DFT results

Crystal  Symmetry  Method  Result  experiment
Al2TeSe2  I41md  DFT (r2SCAN)  n_o 2.361; n (E ∥ c) 2.299  -
BaAl4Se7 (barium aluminum selenide)  Pc, monoclinic  DFT (r2SCAN)  refractive index n_b (E ∥ b) 2.291; refractive index n for polarisation along θ = 1° from z, φ = 180° from x 2.298; n_a 2.335  -
Ag3Mg2SbO6  P3112  DFT (r2SCAN)  n_o 2.238; n (E ∥ c) 2.186  -
AgCuAl2Te4 (silver copper aluminum telluride)  I-42m, tetragonal  DFT (r2SCAN)  n_o 2.835; n (E ∥ c) 2.904  -
WSeS  P-6m2, hexagonal  DFT (r2SCAN)  n_o 3.744; n (E ∥ c) 2.436  -
Ge-fresnoite (TiBa2Ge2O8)  P4bm, tetragonal  DFT (r2SCAN)  n_o 1.823; n (E ∥ c) 1.789  -
Ag2InAsS4  P1  DFT (r2SCAN)  refractive index n for polarisation along θ = 78° from z, φ = −171° from x 3.007; refractive index n for polarisation along θ = 61° from z, φ = 92° from x 3.071; refractive index n for polarisation along θ = 32° from z, φ = −60° from x 3.188  -
Ca2LaTaO6 (calcium lanthanum tantalum oxide)  Pc, monoclinic  DFT (r2SCAN)  refractive index n for polarisation along θ = 20° from z, φ = 180° from x 2.003; refractive index n_b (E ∥ b) 2.032; refractive index n for polarisation along θ = 70° from z, φ = 0° from x 2.044  -
ordered Mg0.5Zn0.5Te  Pmc2_1, orthorhombic  DFT (r2SCAN)  n_a 2.494; refractive index n_b (E ∥ b) 2.460; n (E ∥ c) 2.498  -
BaBi(SeO3)2Cl  Cmc21  DFT (r2SCAN)  n_a 2.078; refractive index n_b (E ∥ b) 1.945; n (E ∥ c) 1.965  -
ordered BeSn0.5Ge0.5As2  I-4, tetragonal  DFT (r2SCAN)  n_o 3.394; n (E ∥ c) 3.329  -
Ga3AsTe2Se  Cm, monoclinic  DFT (r2SCAN)  refractive index n for polarisation along θ = 35° from z, φ = 0° from x 3.026; refractive index n_b (E ∥ b) 3.110; refractive index n for polarisation along θ = 55° from z, φ = 180° from x 3.117  -
PbZrO3 (lead zirconium oxide)  Pba2, orthorhombic  DFT (r2SCAN)  n_a 2.318; refractive index n_b (E ∥ b) 2.355; n (E ∥ c) 2.328  PbZrO3 (Pbam): refractive index 2.2 (at 589 nm, greatest principal value)
Ge3Te2Se  P3m1, trigonal  r2SCAN and r2SCAN+rVV10  n_o 6.004; n (E ∥ c) 5.345  -
AlAgTeS  I2_12_12_1, orthorhombic  r2SCAN and r2SCAN+rVV10  n_a 2.526; refractive index n_b (E ∥ b) 2.599; n (E ∥ c) 2.541  -
HoHSe  P-6m2, hexagonal  DFT (r2SCAN)  n_o 2.803; n (E ∥ c) 2.809  -
K5NbC8N8  I-4, tetragonal  DFT (r2SCAN)  n_o 1.710; n (E ∥ c) 1.669  -
SrIn2As2O7  R32  DFT (r2SCAN)  n_o 1.798; n (E ∥ c) 1.700  -
antarcticite (CaCl2·6H2O)  -  DFT (r2SCAN)  n_o 1.577; n (E ∥ c) 1.526  refractive index 1.55 (at 589 nm, in the basal plane, grain immersion in white light), refractive index 1.492 (at 589 nm, along c, grain immersion in white light)
BiCa4AsO  I4mm, tetragonal  DFT (r2SCAN)  n_o 2.803; n (E ∥ c) 2.711  -
SrAgInF6 (strontium silver indium fluoride)  P4_2nm, tetragonal  DFT (r2SCAN)  n_o 1.491; n (E ∥ c) 1.520  -
Mg2SnO4 (magnesium tin oxide)  P4_122, tetragonal  DFT (r2SCAN)  n_o 1.803; n (E ∥ c) 1.804  -
KSrCO3F  P-6m2, hexagonal  DFT (r2SCAN)  n_o 1.535; n (E ∥ c) 1.427  -
Ba5B3O9Cl  C222_1, orthorhombic  DFT (r2SCAN)  n_a 1.773; refractive index n_b (E ∥ b) 1.758; n (E ∥ c) 1.746  -
NdP3O9·3H2O  P-6, hexagonal  DFT (r2SCAN)  n_o 1.572; n (E ∥ c) 1.621  -
BeGeN2  Pna2_1, orthorhombic  DFT (r2SCAN)  n_a 2.213; refractive index n_b (E ∥ b) 2.196; n (E ∥ c) 2.247  -
Zn3InAlO6 (zinc indium aluminum oxide)  R3m, rhombohedral  DFT (r2SCAN)  n_o 1.972; n (E ∥ c) 1.950  -
CoPS  Pca2_1, orthorhombic  DFT (r2SCAN)  n_a 4.087; refractive index n_b (E ∥ b) 4.070; n (E ∥ c) 4.098  -
InAlTe3 (indium aluminum telluride)  Cc, monoclinic  r2SCAN and r2SCAN+rVV10  refractive index n for polarisation along θ = 71° from z, φ = 0° from x 2.807; refractive index n_b (E ∥ b) 2.850; refractive index n for polarisation along θ = 19° from z, φ = 180° from x 2.951  -
La5InSe8  I-4  DFT (r2SCAN)  n_o 3.091; n (E ∥ c) 3.026  -
Ca2LaVN4  Pmn21  DFT (r2SCAN)  n_a 2.495; refractive index n_b (E ∥ b) 2.330; n (E ∥ c) 2.405  -
Al2ZnTe2Se2  P1, triclinic  r2SCAN and r2SCAN+rVV10  refractive index n for polarisation along θ = 83° from z, φ = 179° from x 2.543; refractive index n for polarisation along θ = 54° from z, φ = 85° from x 2.557; refractive index n for polarisation along θ = 37° from z, φ = −82° from x 2.603  -